DFT results

[DFT-LDA] BaLaFe2O6 (Fm-3m): lattice constant a = 7.601 Å, density = 7.318 g/cm³, mean distance to the nearest neighbour = 2.058 Å
[DFT (PBEsol)] K2S3 (Cmc2_1), -3% (001) biaxial strain: lowest optical phonon at the zone centre (negative if imaginary) = 60.60 cm⁻¹
[DFT (PBEsol)] Li2TiSiO5 (P4/nmm), +1.5% biaxial strain in the (001) plane, other dimensions held: mean distance to the nearest neighbour = 1.756 Å, shortest distance from Si to its first shell of neighbours = 1.647 Å, longest distance from Si to its first shell of neighbours = 1.647 Å
[DFT (PBEsol)] AgAlSSe (Cc): formation energy = -0.66 eV per atom
[PET-OMAD-S (machine-learned potential)] Ti3Nb2CN4 (R3m): elastic constant C44 = 189.7 GPa
[GFN1-xTB (tight binding)] Al4PAs2Sb (Pm), -2.25% (010) biaxial strain: volume = 21.8 Å³ per atom
[r2SCAN meta-GGA] PbHfO2S (P4/mmm), under an applied pressure of 3 GPa: mean electron effective mass = 0.19 electron masses
[RPBE] MgSiO3 (R3c): hole mass (harmonic mean over directions) = 1.892 m_e
[RPBE] CoNiCuIn (F-43m), with the lattice vectors of CoNiCuAl: mean Fermi velocity = 2.324 10⁵ m/s, largest spin moment on one atom = 0.655 μB
[PET-OMAD-S (machine-learned potential)] Hf3Si3N8 (R3) (remark: without LO-TO splitting): highest zone-center phonon frequency = 905 cm⁻¹
[BKS (force field)] α-quartz SiO2 (P3221) (remark: without LO-TO splitting): highest zone-center phonon frequency = 1228 cm⁻¹ [measured: highest zone-centre phonon = 1157 cm⁻¹ (1.5 K, infrared reflectivity fit)]
[LDA (VWN)] MnFe2Pd (Pmmm), with the lattice vectors of MnFe2Ni: theoretical band gap = 0.00 eV
[DFT (PBE)] MgZn4SeTe4 (Imm2), -1.2% uniaxial strain along [001]: longest distance from Mg to its first shell of neighbours = 2.780 Å, mean transverse strain = 0.438 %
[DFT-LDA] TiTaRuCo (P4mm): theoretical band gap = 0.00 eV
[DFT (PBEsol)] Ti5Ge3 (P6_3/mcm), -2% (0001) biaxial strain: density of states within about 0.4 eV of the Fermi level = 0.738 states/eV per atom, energy relative to the unstrained cell = 17.06 meV/atom, mean in-plane stress, positive in tension = -8.157 GPa
[DFT-LDA] simple cubic Sn: volume = 27.0 Å³ per atom [measured: Sn (I41/amd): volume = 27.05 Å³/atom (diffraction)]
[MACE-MPA-0 (machine-learned potential)] Ta2HfSi6 (C222): lowest optical phonon at the zone centre (negative if imaginary) = 109.2 cm⁻¹
[DFT (PBEsol)] Ag6InSi (P4/mmm), +1.5% (001) biaxial strain: density of states within about 0.2 eV of the Fermi level = 0.302 states/eV per atom, energy relative to the unstrained cell = 1.849 meV/atom, mean in-plane stress, positive in tension = 1.210 GPa
[DFT (PBE)] LuAl3O6 (R3) (remark: doubtful: it includes the strain energy of another functional's geometry): formation energy = -3.20 eV per atom
[SevenNet-l3i5 (machine-learned potential)] Co3NiGeSi3 (Pm) (remark: doubtful: it relaxed to a cell whose proportions differ from the given one's by over 8%): formation energy = -0.47 eV per atom
[r2SCAN meta-GGA] B33 ZrNi (Cmcm), -0.8% (001) biaxial strain: lattice constant a = 3.244 Å, lattice constant b = 9.924 Å, lattice constant c = 4.080 Å, density = 7.582 g/cm³, mean distance to the nearest neighbour = 2.644 Å, shortest distance from Ni to its first shell of neighbours = 2.624 Å [measured: ZrNi (orthorhombic Cmcm): a = 3.262, b = 9.972, c = 4.103 Å (300 K, powder XRD, on the paper's own axes)]
[DFT (PBE)] NaLaSn2O6 (I-42m): lattice constant a = 5.670 Å, lattice constant c = 8.283 Å, density = 6.177 g/cm³, mean distance to the nearest neighbour = 2.167 Å
[DFT-LDA] zinc-blende InP (F-43m), +2% biaxial strain in the (001) plane, other dimensions held: lowest optical phonon at the zone centre (negative if imaginary) = 291.6 cm⁻¹
[DFT (PBEsol)] ε-TiH2 (I4/mmm): density of states within about 0.2 eV of the Fermi level = 0.428 states/eV per atom, mean Fermi velocity = 2.169 10⁵ m/s, Drude plasma energy (mean over directions) = 3.045 eV, Drude plasma energy (in the basal plane) = 2.995 eV, Drude plasma energy (along c) = 3.143 eV, resistivity times mean free path, ρλ (mean over directions) = 15.09 10⁻¹⁶ Ω m²